First-principles data

Formula; Space group; System; observed; Functional; Result
15R-ZnS; -; [112̄0], [11̄00] shear strain component = +6.75%; -; PET-OMat-S+D3(BJ) (machine-learned potential); "energy difference ΔE with respect to the unstrained lattice 8.963 meV atom⁻¹; τ 2.173 GPa"
EuCuIn₄; Cmcm, No. 63; -; a = 4.493, b = 16.935, c = 7.373 Å (diffraction, on the paper's own axes); PBE+U; "a 4.571 Å; lattice constant b 17.26 Å; c lattice constant 7.510 Å"